Calculated properties

At the r2SCAN+rVV10 level, MoPtTe in P4/nmm shows a computed E_gap of 0.00 eV.
At the G0W0 with spin-orbit coupling level, PbBO2F in P21 shows a computed E_gap of 5.63 eV.
At the HSE06+D3 level, tungsten ditelluride (WTe2) in R3m shows a computed E_gap of 1.08 eV. In the lab, WTe2 (1T', 6-layer polytype) shows a band gap of 0.06 eV (quantum spin Hall monolayer on bilayer graphene/6H-SiC, scanning tunneling spectroscopy).
At the hybrid DFT (HSE06) level, AuSbTe in Pca21 shows a computed E_gap of 0.51 eV.
According to DD-r2SCANH with spin-orbit coupling, TaSc2Li5O8 in C2 has a computed E_gap of 6.30 eV.
According to DFT (r2SCAN), Be4PtIr3 in Im-3m has a computed E_gap of 0.00 eV.
According to DFT (r2SCAN), Mg2BaGeSi in I4mm has a computed E_gap of 0.00 eV.
At the DFT (r2SCAN) level, Ca3SiBr in P3m1 shows a computed E_gap of 0.00 eV.
At the r2SCAN+D4 level, antimony trifluoride (SbF3) in R-3 shows a computed E_gap of 5.35 eV. In the lab, SbF3 (Ama2) shows an optical gap of 4.3 eV (UV-vis-NIR absorption edge).
According to hybrid DFT (HSE06), erbium phosphate (ErPO4) in I41/amd (remark: 4f levels left out) has a computed E_gap of 8.34 eV.
According to DFT (r2SCAN), ZnRe in P-6m2 has a computed E_gap of 0.00 eV.
According to hybrid DFT (HSE06), K2AgP in Cmcm has a computed E_gap of 1.83 eV.
According to hybrid DFT (HSE06), gallium arsenide (GaAs) has a computed E_gap of 1.29 eV. Measurements on it find a band gap of 1.42 eV (zincblende, 300 K, spectroscopic ellipsometry).
At the hybrid DFT (HSE06) level, Na2TeI2Cl4 in C2/m shows a computed E_gap of 2.45 eV.
At the r2SCAN+rVV10 level, vacancy-ordered double perovskite cesium zirconium bromide shows a computed E_gap of 3.10 eV. When Cs2ZrBr6 (Fm-3m) is measured, the optical gap is 3.76 eV (nanostructure, UV-visible absorption onset).
According to hybrid DFT (HSE06), Ti2DyNaO6 in P21/m (remark: 4f levels left out) has a computed E_gap of 3.87 eV.